| Formula | Space group | Case | Theory | Average volume per atom [A^3/atom] | lab value |
|---|---|---|---|---|---|
| SiTi | Fm-3m | -1.5% biaxial strain in the (001) plane | GGA-PBE | 16 | - |
| diamond cubic silicon | Fd-3m, cubic | - | GFN1-xTB (tight binding) | 22 | volume = 20.02 Å³/atom (diffraction) |
| trigonal CdHgZnS3 | P3m1, trigonal | - | CHGNet 0.3.0 (machine-learned potential) | 24 | - |
| Y2GeSiO7 | Cm | - | SevenNet-l3i5 (machine-learned potential) | 14 | - |
| NaAg4Br5 | C2/m | +2.4% biaxial strain in the (001) plane | GGA-PBE | 26 | - |
| NaCl-type lanthanum monoselenide | - | - | GGA-PBEsol | 27 | volume = 27.60 Å³/atom (diffraction) |
| orthorhombic Ni4AlSi3 | Pmc21, orthorhombic | - | GGA-PBE | 12 | - |
| monoclinic Si4C | Cm, monoclinic | -0.5% biaxial strain in the (0001) plane | PET-OMAD-S (machine-learned potential) | 16 | - |